- LiBF4 (space group P3121): GGA-PBE incompressibility 8 GPa
- rhombohedral CdI$_2$ (space group R$\bar{3}$m): HSE06+D3 average volume per atom 34.2 Å^3/atom; vs measured: CdI2 (P3m1): volume 35.48 Å³/atom (diffraction)
- trigonal ScLiK$_2$F$_6$ (space group P$\bar{3}$m1): r²SCAN0 calculated smallest valence-to-conduction band separation at the same k-point 10.34 eV, mass density 2.76 g/cm^3, energy relative to competing phases 89 meV per atom
- orthorhombic SnRbBr$_3$ (space group Pna2$_1$): r²SCAN+rVV10 net magnetization 0.00 μB/atom
- tetragonal AcBiTe (space group I4/mmm): GGA-PBE E$_f$ -1.21 eV atom⁻¹
- tetragonal Ni$_2$Mn$_2$N (space group P4/mmm): r²SCAN mass density 7.23 g/cm^3, energy relative to competing phases 95 meV per atom, crystal binding energy relative to isolated atoms 4.40 eV atom⁻¹, Fermi-level density of states 0.40 per eV per atom
- NaNb3O6 (space group Immm): r²SCAN Fermi-level density of states 0.104 per eV per atom
- rhombohedral Al$_7$Se$_{10}$ (space group R32): HSEsol average volume per atom 25.2 Å^3/atom
- hexagonal Ga$_4$Nb$_2$Hf$_3$ (space group P6$_3$/mcm): r²SCAN mass density 10.45 g/cm^3, energy relative to competing phases 28 meV per atom, crystal binding energy relative to isolated atoms 5.33 eV atom⁻¹, Fermi-level density of states 0.55 per eV per atom
- Fe$_5$Lu$_3$O$_{12}$ garnet: r²SCAN+U average volume per atom 11.6 Å^3/atom
- orthorhombic AlNi$_2$NaO$_6$ (space group Cmcm): r²SCAN+rVV10 net magnetization 0.00 μB/atom
- SrCu2O2 (space group I41/amd): r²SCAN net magnetization 0.00 μB/atom